Computed values

Q: What does BLYP give for epsilon-In2S3?
A: The V/N is 24.8 Å3/atom.
Experiment gives it a volume of 21.83 Å³/atom (diffraction).

Q: What does MACE-MPA-0 (machine-learned potential) give for Ta2W3Ge2Si8 in Fmm2, no. 42?
A: The V/N is 14.1 Å3/atom.

Q: What does HSE06@PBE give for a two-dimensional (2D) nanosheet of indium selenide InSe?
A: The calculated minimum direct band gap is 2.470 eV.

Task: estimate the DFT (PBEsol) result for LiZrIr2 intermetallic in Fm-3m, no. 225 (under 2 GPa).
Answer: V/N 14.9 Å3/atom

Q: What does DFT (PBE) give for AlGa3O6 in R3 (+3% biaxial strain in the (0001) plane)?
A: The lowest zone-centre optic mode frequency (negative when imaginary) is 146.3 cm^-1, the ⟨ε∞⟩ is 4.345, the static refractive index n(0) averaged over directions is 2.084 and the birefringence Δn (ne − no) is -0.056.

Q: What does DFT (LDA) give for ordered K0.5Na1.5Ga3 in I4mm, no. 107 (under 4.5 GPa)?
A: The V/N is 20.5 Å3/atom.

Task: estimate the DFT (PBEsol) result for HfNbTi2O8 in Cmm2 (-1% uniaxial strain along [100]).
Answer: cell length a 6.552 Å, lattice constant b 6.685 Å, c-axis length 6.104 Å, volumetric mass density 6.150 g/cm3, average distance from each atom to its closest neighbor 1.974 Å and shortest center-to-vertex distance in the O coordination polyhedron 1.931 Å

Q: What does DFT (PBEsol) give for ordered CdSe0.5Te0.5 in R3m, no. 160 (in the unit cell of Hg2SeTe)?
A: The elastic modulus C44 is 12.80 GPa, the Poisson's ratio (Voigt–Reuss–Hill average) is 0.341, the longitudinal wave speed cL in a polycrystal is 3.308 km/s, the transverse acoustic velocity vT in polycrystalline form is 1.625 km/s and the θD from elastic constants is 171.6 K.

Q: What does revPBE give for Ga3Sb2As in I-4m2, no. 119?
A: The E_form is -0.22 eV atom⁻¹.

Q: What does DFT (PBEsol) give for CsPbBrCl2 in P4/mmm, no. 123 (-2% biaxial strain parallel to (100))?
A: The V/N is 35.7 Å3/atom.

Task: estimate the DFT (PBE) result for the indium gallium aluminum antimonide InGaAlSb3 in P3m1, no. 156.
Answer: E_form -0.13 eV atom⁻¹

Q: What does DFT (PBE) give for ordered Al0.5Sc0.25In0.25N in I-4m2, no. 119 (remark: doubtful)?
A: The electron effective mass is 0.31 mₑ.

Q: What does non-SCC DFTB (tight binding) give for alpha-quartz SiO2 in P3221 (-1% biaxial strain in the (0001) plane)?
A: The E_strained − E_unstrained is 0.583 meV/atom and the average in-plane normal stress (+ tensile, − compressive) is -0.784 GPa.

Task: estimate the DFT (PBEsol) result for HfSiO4 in P2_1, no. 4 (-1% biaxial strain parallel to (001)).
Answer: longest Hf–X distance (X = first-shell neighbor) 1.947 Å and lattice strain perpendicular to the (001) planes -0.016 %

Task: estimate the DFT (PBEsol) result for a two-dimensional (2D) nanosheet of Mo2ReS3Se3 (ε_biax = -0.75% in plane) (remark: doubtful: the average over energy may be far from the value at the Fermi level itself, and can even change the other way).
Answer: near-Fermi-level density of states (DOS, window half-width ≈ 0.2 eV) 0.706 states/eV per atom

Q: What does DFT (PBE) give for rock-salt GaN (+1.6% [111] uniaxial strain) (remark: doubtful: the gap is so narrow that the bands may be inverted)?
A: The mh* (harmonic average over directions) is 0.652 mₑ.
In experiments on unstrained GaN (hexagonal, P63mc), the hole mass is 0.6 m_e (298 K).

Task: estimate the DFT (PBE) result for Ti3HfCN3 in R3m, no. 160.
Answer: cell length a 3.084 Å, c-axis length 30.05 Å, volumetric mass density 7.570 g/cm3 and average distance from each atom to its closest neighbor 2.162 Å

Q: What does DFT (PBE) give for α-TiPt?
A: The near-Fermi-level density of states (DOS, window half-width ≈ 0.2 eV) is 0.976 states/eV per atom and the mean Fermi speed is 3.438 10⁵ m/s.

Task: estimate the r²SCAN+rVV10 result for CdB4Si in Pmmm, no. 47.
Answer: near-Fermi-level density of states (DOS, window half-width ≈ 0.2 eV) 0.189 states/eV per atom

Q: What does PET-OMat-S (machine-learned potential) give for the copper bromide Cu2Br3 in R-3c, no. 167?
A: The V/N is 22.1 Å3/atom.

Task: estimate the PET-MAD-S 1.6 (machine-learned potential) result for Mo in Im-3m, no. 229 (under 20 GPa).
Answer: V/N 14.2 Å3/atom
In experiments on Mo (Im-3m) at ambient pressure, the volume is 15.58 Å³/atom (diffraction).

Task: estimate the r²SCAN+rVV10 result for AgCu2Sn in F-43m (at 16 GPa).
Answer: calculated E_gap 0.00 eV

Q: What does DFT (PBEsol) give for TaW2N3 in R32 (+3% biaxial strain in the (0001) plane, other dimensions held)?
A: The near-Fermi-level density of states (DOS, window half-width ≈ 0.2 eV) is 0.491 states/eV per atom, the E_strained − E_unstrained is 46.30 meV/atom and the average in-plane normal stress (+ tensile, − compressive) is 22.54 GPa.

Task: estimate the r²SCAN+D3(BJ) result for ordered Zr0.5Ti0.5Cl4 in P2, no. 3 (+1% biaxial strain parallel to (001)) (remark: doubtful).
Answer: electron effective mass 5.81 mₑ

Task: estimate the DFT (r2SCAN) result for the zirconium sulfide ZrS in P4/nmm, no. 129.
Answer: V/N 18.0 Å3/atom
When ZrS (P4/nmm) is measured, the volume is 19.88 Å³/atom (diffraction).

Q: What does DFT (PBE) give for AlB3N4 in P3m1, no. 156 ((11-20) in-plane biaxial strain of +2%, no out-of-plane cell relaxation)?
A: The electron effective mass is 0.81 mₑ.

Q: What does PET-OMat-S (machine-learned potential) give for the tantalum hafnium silicide Ta3Hf5Si8 in Pmm2, no. 25 (remark: without LO-TO splitting)?
A: The highest Γ-point phonon frequency is 358 cm^-1.

Task: estimate the DFT (PBEsol) result for α-Ge3N4 (under 8 GPa).
Answer: relative volume variation -4.217 %

Task: estimate the DFT (PBE) result for B2S2Te in I4_1md, no. 109.
Answer: lowest zone-centre optic mode frequency (negative when imaginary) 90.36 cm^-1, ⟨ε∞⟩ 8.277 and static refractive index n(0) averaged over directions 2.877

Task: estimate the DFT (r2SCAN) result for anatase-type ZrO2 (remark: doubtful).
Answer: mh* (harmonic average over directions) 1.202 mₑ

Task: estimate the DFT (PBE) result for Ca2PbZrO6 in Fm-3m.
Answer: lowest zone-centre optic mode frequency (negative when imaginary) -233.6 cm^-1

Task: estimate the PET-OMat-S (machine-learned potential) result for the magnesium nickel oxide MgNi3O4 in R-3m, no. 166 (+2.4% biaxial strain parallel to (11-20)).
Answer: V/N 9.8 Å3/atom